First-principles data

Task: estimate the r²SCAN result for Ti3Co2Si3 (space group Cmcm) (+1.2% uniaxial strain along [010]).
Answer: mean atomic volume 13.5 Å^3/atom

Q: What does MACE-MPA-0 (machine-learned potential) give for BaSrAu3 (space group Amm2)?
A: The mean atomic volume is 30.2 Å^3/atom.

Q: What does MACE-MPA-0 (machine-learned potential) give for intermetallic Lu₅FeAg₄ (space group P4/mmm, No. 123)?
A: The mean atomic volume is 21.9 Å^3/atom.

Q: What does rev-vdW-DF2 give for intermetallic Cu₅PdNi₂ (space group I4/mmm, No. 139)?
A: The mean atomic volume is 11.9 Å^3/atom.

Task: estimate the r²SCAN result for intermetallic Lu₂WMo (space group P4mm, No. 99).
Answer: mean atomic volume 21.6 Å^3/atom

Q: What does PET-OMat-S (machine-learned potential) give for Ga₂GeN (space group P6₃/mmc, No. 194) (3 GPa)?
A: The mean atomic volume is 14.2 Å^3/atom.

Q: What does MACE-MPA-0 (machine-learned potential) give for TiNi4Sn3 (space group I4/mmm)?
A: The mean atomic volume is 15.4 Å^3/atom.

Task: estimate the SevenNet-l3i5 (machine-learned potential) result for intermetallic Ti₂FeCo₂ (space group Immm, No. 71).
Answer: mean atomic volume 13.6 Å^3/atom

Q: What does MACE-MPA-0 (machine-learned potential) give for HgBe3S3Te (space group P3m1)?
A: The mean atomic volume is 19.4 Å^3/atom.

Q: What does HSE give for intermetallic Mo₄AlSn (space group I422, No. 97)?
A: The mean atomic volume is 16.7 Å^3/atom.

Q: What does BEEF-vdW give for Hf₃C₂Sb (space group P6₃/mmc, No. 194) (-0.75% biaxial strain parallel to (0001))?
A: The mean atomic volume is 15.6 Å^3/atom.

Task: estimate the rVV10 result for CH₈N₄O₄Te (space group P1̄, No. 2).
Answer: mean atomic volume 9.5 Å^3/atom

Q: What does GGA-PBEsol give for BiTlF₆ (bismuth thallium fluoride) (space group Fm3̄m, No. 225) (-2.4% strain applied along the [001] axis)?
A: The mean atomic volume is 21.0 Å^3/atom.

Task: estimate the r²SCAN+D3(BJ) result for LaClAt2 (space group R3m) (+2% biaxial strain in the (0001) plane).
Answer: mean atomic volume 40.4 Å^3/atom

Task: estimate the rev-vdW-DF2 result for ZrW3SSe7 (space group Cm).
Answer: mean atomic volume 21.5 Å^3/atom

As measured, C10H2F4O2S (P-1) at ambient pressure has a volume of 11.88 Å³/atom (120 K, diffraction).
Task: estimate the r²SCAN+D4 result for C₁₀H₂F₄O₂S (space group P1̄, No. 2) (4 GPa).
Answer: mean atomic volume 9.8 Å^3/atom

Q: What does r²SCAN+rVV10 give for AlSCl (space group R3m, No. 160) (+1.6% strain applied along the [112̄0] axis)?
A: The mean atomic volume is 23.1 Å^3/atom.

Task: estimate the LDA result for intermetallic VMnFeIn (space group F4̄3m, No. 216).
Answer: mean atomic volume 12.6 Å^3/atom

Task: estimate the r²SCAN result for Ta8Nb2Pt (space group C2/m).
Answer: mean atomic volume 17.7 Å^3/atom

When C12H8N2O4 (P-1) at ambient pressure is measured, the volume is 9.78 Å³/atom (298 K, diffraction).
Q: What does r²SCAN+D3(BJ) give for C12H8N2O4 (space group P-1) (at 2 GPa)?
A: The mean atomic volume is 8.4 Å^3/atom.

Q: What does r²SCAN+D3(BJ) give for GeH₃BrClF (space group Pnma, No. 62)?
A: The mean atomic volume is 19.7 Å^3/atom.

Q: What does MACE-MPA-0 (machine-learned potential) give for CdMnGe (cadmium manganese germanide) (space group P4/nmm, No. 129)?
A: The mean atomic volume is 17.5 Å^3/atom.

Task: estimate the LDA result for Au5In2Sn2 (space group P-3m1) (at 2 GPa) (remark: doubtful: it relaxed to a cell whose proportions differ from the given one's by over 8%).
Answer: mean atomic volume 20.0 Å^3/atom

Q: What does GGA-PBEsol give for intermetallic Mn₂CuGa (space group F4̄3m, No. 216)?
A: The mean atomic volume is 12.2 Å^3/atom.